Computed values

α-quartz SiO2 [P3_221, #154], -4.5% biaxial strain in the (0001) plane; non-SCC DFTB (tight binding); V/N: 11.3 Å^3/atom [measured: unstrained SiO2 (P3121): volume 12.62 Å³/atom (diffraction)]
Rb2TaNbO6 (rubidium tantalum niobium oxide) [Pm, #6]; DFT-PBEsol; V/N: 13.3 Å^3/atom
Pb5C3Ge2 [R3m, #160], at 1 GPa; DFT-PBE; V/N: 23.5 Å^3/atom
HgMgS2 (mercury magnesium sulfide) [P3m1, #156]; MACE-MPA-0 (machine-learned potential); V/N: 25.1 Å^3/atom